Sc2Mo4Ga3C3 (C2/c); r2SCAN; number of electrons in occupied 4p states per Ga atom: 2.3; normalized first moment of the occupied Ga 4p projected density of states about EF: -3.43 eV; number of electrons in occupied 2p states per C atom: 3.1; normalized first moment of the occupied C 2p projected density of states about EF: -4.76 eV
Sc3Co8Cu (R3m); r2SCAN; electric field gradient Vzz at Cu: 0.11 ×10²¹ V/m²; EFG asymmetry parameter η at the Cu site: 0.00; absolute value of the nuclear quadrupole coupling constant of copper: 0.602 MHz; Cu NQR frequency ν_NQR (highest line): 0.301 MHz
RhAgSrF6 (P312, trigonal); r2SCAN shifted to the HSE06 gap; RI (long-wavelength limit): 1.58; high-frequency dielectric constant ε∞: 2.50; n at 589 nm: 1.60; long-wavelength birefringence: 0.027; birefringence at 589 nm: 0.031; V-number: 47
Er5Si4 (Pnma); r2SCAN; ΔHf: -0.8 eV/atom
Pb2Tl2Hg (I4/mmm, tetragonal); r2SCAN; atomic volume: 30 A^3/atom
Zn5Ag4Sr2 (Fmmm, orthorhombic); r2SCAN; ΔHf: -0.2 eV/atom
RhHf (Pnma, orthorhombic); r2SCAN; computed energy gap including spin-orbit interaction: 0.00 eV; vs experiment: RhHf (phase not stated): band gap = 0 eV (a metal, no gap)
C28H28Cl6Fe2N4O2S2 (P-1, triclinic); r2SCAN+rVV10; density-of-states mass of conduction electrons: 9.8 m₀; conduction-band effective DOS at 300 K: 7.7e+20 cm⁻³; CB1–CB2 separation: 0.03 eV; DOS effective mass m*_DOS (holes): 32 m₀; 300 K effective density of valence-band states NV: 4.5e+21 cm⁻³; splitting of the top two valence bands: 0.00 eV
Ga5In (Immm, orthorhombic); r2SCAN; free-carrier plasma energy without interband screening: 7.54 eV; minimum Drude plasma frequency over polarization directions: 6.57 eV; lowest plasmon excitation energy: 13.10 eV; Q_LSP (−ε′/ε″) at 633 nm: 1.2; solar absorptance at zero transmittance: 16 %; fraction of daylight transmitted by a 10-nm-thick film: 9 %
Sr2Mg16Al (R3m); r2SCAN; mean atoms-in-molecules (AIM) basin volume for Sr: 23.6 Å³; mean atoms-in-molecules (AIM) basin volume for Mg: 17.2 Å³; mean atoms-in-molecules (AIM) basin volume for Al: 45.1 Å³
ULi2O3 (Cmmm, orthorhombic); r2SCAN+U shifted to the HSE06 gap; computed excess of the optical onset over the energy gap: 0.44 eV; photon energy at which the direct absorption coefficient reaches 10 μm⁻¹: 3.24 eV; direct absorption coefficient at 589 nm: 0.00 per μm; ideal solar cell efficiency for a 0.5 μm thick absorber with direct absorption only: 4.7 %
C3H8CaNO7P (P21, monoclinic); r2SCAN+rVV10; atomic volume: 9 A^3/atom
ThCr2Si2-type Co2LaSi2; r2SCAN; atomic volume: 16 A^3/atom; vs experiment: volume = 16.27 Å³/atom (diffraction)
SnAc2I2 (R-3m, rhombohedral); r2SCAN+rVV10; electric field gradient Vzz at Ac: 4.27 ×10²¹ V/m²; EFG asymmetry parameter η at the Ac site: 0.00; electric field gradient Vzz at Sn: 0.45 ×10²¹ V/m²; EFG asymmetry parameter η at the Sn site: 0.00; electric field gradient Vzz at I: -3.32 ×10²¹ V/m²; EFG asymmetry parameter η at the I site: 0.00
BaAg3Na4F12 (Im-3, cubic); r2SCAN; density-of-states mass of conduction electrons: 38 m₀; conduction-band effective DOS at 300 K: 5.9e+21 cm⁻³; energy offset of the next same-spin conduction band: 0.00 eV; ΔE from CBM to opposite-spin CBM: 3.14 eV; DOS effective mass m*_DOS (holes): 44 m₀; 300 K effective density of valence-band states NV: 7.4e+21 cm⁻³
NbTl2Na3Se6 (C2/m, monoclinic); r2SCAN+rVV10; 400–700 nm absorption cross section per volume of a sphere in water in the small-particle limit: 19 μm²/μm³; 700–1350 nm absorption cross section per volume of a sphere in water in the small-particle limit: 12 μm²/μm³